Calculated properties

With MACE-MPA-0 (machine-learned potential), we obtain for CoIr<sub>2</sub>Ni<sub>3</sub>GeSi<sub>5</sub> in Pmm2 a volume of 13 Å³ per atom. Calculations on WSnS<sub>4</sub> in Cm with r2SCAN+D3(BJ) yield a volume of 21 Å³ per atom. Calculations on BeTe in P-3m1 with r2SCAN+D3(BJ) yield a volume of 23 Å³ per atom. Calculations on C<sub>2</sub>H<sub>6</sub>Zn in P2<sub>1</sub>/c with PET-OMat-S+D3(BJ) (machine-learned potential) (remark: doubtful: it relaxed to a cell whose proportions differ from the given one's by over 8%) yield a volume of 10 Å³ per atom. Experiment gives C2H6Zn (P21/c) a volume of 10.61 Å³/atom (150 K, diffraction). Calculations on Fe3Ni5 in R-3m (-0.8% biaxial strain in the (0001) plane) with DFT (PBEsol) yield a volume of 11 Å³ per atom. Calculations on Pt<sub>2</sub>In in P6<sub>3</sub>/mmc (under biaxial strain of -2% in the (0001) plane) with DFT (PBEsol) yield a volume of 16 Å³ per atom. Calculations on Ni<sub>3</sub>Pd<sub>3</sub>Sn<sub>2</sub> in P2<sub>1</sub>/m with PET-OMAD-S (machine-learned potential) yield a volume of 14 Å³ per atom. Calculations on stibnite Sb<sub>2</sub>S<sub>3</sub> with r2SCAN+D3(BJ) yield a volume of 24 Å³ per atom. Measurements on Sb2S3 (Pnma) find a volume of 24.41 Å³/atom (diffraction). With DFT (PBEsol), we obtain for SnGe7SeTe7 in Cm a volume of 26 Å³ per atom. Calculations on ordered WSi<sub>1.5</sub>Ge<sub>0.5</sub> in Amm2 (+2.4% strain applied along the [100] axis) with AM05 yield a volume of 14 Å³ per atom. With rev-vdW-DF2, we obtain for As<sub>2</sub>S<sub>2</sub>Se in R3m (under biaxial strain of +0.5% in the (0001) plane) a volume of 21 Å³ per atom. With PET-OMat-S+D3(BJ) (machine-learned potential), we obtain for C<sub>8</sub>H<sub>28</sub>F<sub>6</sub>N<sub>2</sub>O<sub>4</sub>V<sub>2</sub> in P-1 (pressure: 1 GPa) a volume of 8 Å³ per atom.